| formula | space group | case | theory | remark | net magnetic moment μ [Bohr magnetons per atom] | experiment |
|---|---|---|---|---|---|---|
| H4FeO2Br2 | C2/m | moments alternating up-down-up-down | PBEsol | - | 0.00 | - |
| V6ON5 | I4/mmm | on the lattice of Nb6ON5 | r2SCAN | - | 0.43 | - |
| MnB | Cmcm | +0.8% biaxial strain in the (010) plane | PBEsol | - | 0.83 | unstrained MnB (Cmcm): saturation moment per atom = 0.77 μB (10 K, vibrating-sample magnetometry) |
| FeCoB2 | Amm2 | +1% equibiaxial strain in (100) | LDA | - | 0.23 | - |
| Mo3Co4Sn2 | P-3m1 | strained +1.12% in shear between [1-100] and [0001] | HISS | - | 0.86 | - |
| Mg2Co2Pb | P4/mbm | - | LDA | - | 0.20 | - |
| IrF4 | Fdd2 | +0.5% equibiaxial strain in (100) | PBEsol | - | 0.20 | - |
| V5Ru4Pt | P4/mmm | - | BLYP | - | 0.41 | - |
| FeCuC5N6O | I4mm | - | MS1 | - | 0.07 | - |
| Ti3RuCoCu | I4/mmm | +1.5% equibiaxial strain in (001) | r2SCAN | - | 0.07 | - |
| SrCo2NiF8 | P2/m | - | PBEsol+SOC | not the ground state | 0.67 | - |
| Ba2NiO4 | Fd-3m | - | PBEsol | - | 0.57 | - |